MgO [Fm-3m], In substituting for Mg, 1 in 16 / DFT-PBEsol / computed widest gap in the density of states around EF 3.415 eV / computed HOMO-LUMO energy gap ΔEHL 0.000 eV [observed: undoped MgO (Fm-3m): band gap = 7.8 eV]
HfZr2TiO8 [No. 82], lutetium incorporated on the zirconium sublattice (Lu_{Zr}) (8-fold site), 25% Lu / DFT-PBE (remark: doubtful: the moment doesn't fit the electron count, so bands are partly filled on this k-mesh) / total magnetic moment per cell 0.853 Bohr magnetons / largest single-site spin moment (m_max) 0.058 Bohr magnetons
MnPtSb, thin film exposing the (110) face, about 11 Å thick / DFT-PBE / a 4.406 Å / unit cell dimension b 6.231 Å / average nearest-neighbor distance ⟨dNN⟩ 2.642 Å / height difference Δz between the highest and lowest atoms 9.178 Å
TiCu, thin film exposing the (100) face, about 8 Å thick / vdW-DF-cx / computed bandgap energy 0.00 eV
InAlO3 [R32] / DFT-PBE / a 5.240 Å / unit-cell edge length c 13.76 Å / theoretical density 5.777 g cm⁻³ / average nearest-neighbor distance ⟨dNN⟩ 1.991 Å / average bond length from In to its 6 closest atoms 2.205 Å
ScAgP2S6 [No. 163] / r2SCAN+D3(BJ) / a 6.152 Å / unit-cell edge length c 12.83 Å / theoretical density 3.216 g cm⁻³ / average nearest-neighbor distance ⟨dNN⟩ 2.154 Å / average interlayer spacing 6.414 Å [observed: a = 6.174, c = 12.897 Å (diffraction)]
Sn3N4 [No. 159], neutral nitrogen monovacancy (V_{N}) (site 2 of 4), 28-atom cell / DFT-PBEsol / mean outward displacement of first-shell atoms from the defect site -0.108 Å / largest displacement of a host atom 0.114 Å
(11-20) Ru2RhCo2 surface [No. 160], 7.8 Å film / DFT-PBEsol / mean density of states in a window of roughly ±0.2 eV centred on EF 1.495 states/eV per atom / spin polarization ratio near the Fermi energy -4.31 % / largest single-site spin moment (m_max) 1.648 Bohr magnetons
wurtzite AlP [P63mc] / GFN1-xTB (tight binding) / bulk modulus 67 GPa [observed: AlP (F-43m): bulk modulus = 95 GPa]
NaSbSe2 [No. 166] / DFT-r2SCAN / a 4.122 Å / unit-cell edge length c 21.08 Å
(110) Co2AgCu surface [No. 99], 3.8 Å film / DFT-PBE / surface energy per unit area 1.56 J m⁻²
WMoC2 [No. 164] / DFT-PBE / a 2.920 Å / unit-cell edge length c 5.732 Å / theoretical density 11.92 g cm⁻³ / average nearest-neighbor distance ⟨dNN⟩ 2.211 Å / shortest interatomic distance d_min 2.210 Å